Computed values

At the rev-vdW-DF2 level, 1T-hafnium disulphide (-3% strain applied along the [11-20] axis) (remark: without LO-TO splitting) shows a highest optical phonon frequency at Γ of 335 cm^-1. In experiments on unstrained HfS2 (P-3m1), the highest zone-centre phonon is 336 cm⁻¹ (single crystal, Raman scattering).
At the r2SCAN level, SnSiC2 (Cm) shows a heat of formation of 0.62 eV atom⁻¹.
At the SevenNet-0 (machine-learned potential) level, Cs3SO4H (P-43m) shows a bulk elastic modulus of 19 GPa.
At the PET-OMat-S (machine-learned potential) level, Cd2HgSeTe2 (Cm) (sheared by +1.12% between the [001] and [010] axes) shows a strain energy Es of 0.271 meV per atom and a shear component of the stress tensor of 0.223 GPa.
According to PBEsol, B20 ruthenium monosilicide (+1% strain applied along the [110] axis) has a V/N of 12.9 Å^3/atom.
According to MACE-MPA-0 (machine-learned potential), GdGaO3 (R-3c) has a minimum optical phonon frequency ω_min at the Γ point (imaginary modes negative) of -55.44 cm^-1.
According to HSE06, Ag2SnGeBr6 (R3) (-3% uniaxial strain along [0001]) has a calculated minimum direct energy gap of 3.716 eV, a strain energy Es of 0.908 meV per atom and a uniaxial stress (tension positive) of -0.288 GPa.
At the r2SCAN level, TlCu3O2 (P2) (at 20 GPa) shows a minimum optical phonon frequency ω_min at the Γ point (imaginary modes negative) of 16.33 cm^-1.